optB88-vdW gives Y4SbAsS3 (P-6m2) a maximum phonon frequency at Γ (simulation cell) of 350.5 1/cm and a mixing energy relative to Y4As2S3 and Y4Sb2S3 in the P-6m2 structure of 19.64 meV per atom.
PBEsol gives a (11-20) slab of BeSiP2 (thickness ≈ 11 Å, indices referred to the ordered cell, As substituted for the outermost P) a CBM depth below vacuum of 5.0 eV.
PBEsol predicts that a (110)-oriented surface of FeCoO2 (#123) (6.3 Å thick) (remark: not the ground state) has a maximum atom-resolved spin moment of 3.655 μ_B.
revPBE+D3(BJ) gives a two-dimensional (2D) nanosheet of Sn4TeS3Se4 (#156) (2L) (remark: doubtful) a VBM depth below vacuum of 5.7 eV.
PBEsol gives Zr4Nb2C3N3 (#6) a density of 7.425 g/cm³, an average nearest-neighbor distance of 2.250 Å, an a of 5.581 Å, a unit-cell edge length b of 3.215 Å, a cell length c of 7.837 Å and a lattice angle β of the conventional cell of 90.02 °.
HSE06 predicts that a (110)-oriented surface of ordered Na0.5Li0.5Cl (#123) (8.1 Å thick) has a calculated Eg^dir of 6.547 eV.
MS2 predicts that a neutral H interstitial defect (H_i) in copper aluminium ditelluride (#166) (28-atom simulation cell) has a near-Fermi-level density of states (DOS, window half-width ≈ 0.4 eV) of 0.337 states/eV per atom.
PBE predicts that a (111) slab of Pt3Zn (t ≈ 9 Å, outermost Zn atoms replaced with Ga) has a near-Fermi-level density of states (DOS, window half-width ≈ 0.2 eV) of 0.841 states/eV per atom.
PBEsol gives Li4H3ZnN3 (#44) a calculated largest gap near EF of 1.980 eV and a calculated energy separation between the highest filled and lowest empty states of 1.980 eV.
LDA gives a two-dimensional (2D) nanosheet of NbWTe4 (#31) (2L) a near-Fermi-level density of states (DOS, window half-width ≈ 0.2 eV) of 0.421 states/eV per atom.
PBE gives Al incorporated on the Ge sublattice (Al_Ge) (next to 2 S and 1 Se) in a sheet of ordered GeS0.5Se0.5 (12.5% Al-doped) (remark: doubtful: the moment doesn't fit the electron count, so bands are partly filled on this k-mesh) a calculated largest gap near EF of 0.290 eV and a calculated energy separation between the highest filled and lowest empty states of 0.000 eV.
LDA predicts that a two-dimensional (2D) nanosheet of boron monoarsenide (#194) (2L) has a VBM depth below vacuum of 5.1 eV.
PBE predicts that the (001) surface of IrTe2 (C2/m) (9.0 Å film) has a workfunction of 4.5 eV. When IrTe2 (P-3m1) is measured, the work function is 5.3 eV (single crystal, (001) face, 298 K, photoemission secondary-electron edge).
PBE+D3(BJ) gives Cd3ZnCl8 (C2/m) a mean spacing of neighbouring layers of 5.866 Å.
PBEsol predicts that a neutral B-on-Co antisite (B_Co) (next to 3 B) in Co23B6 (#225) (29-atom simulation cell) has a near-Fermi-level density of states (DOS, window half-width ≈ 0.4 eV) of 1.080 states/eV per atom, a spin polarization near the Fermi level of -47.12 %, a net spin magnetisation per cell of 24.52 μ_B and a maximum atom-resolved spin moment of 1.933 μ_B.
AM05 predicts that GeSc2SeTe2S (#44) (remark: doubtful: it includes the strain energy of another functional's geometry) has a mixing energy relative to GeSc2SeTe3 and GeSc2SeS3 in the Imm2 structure of 37.09 meV per atom.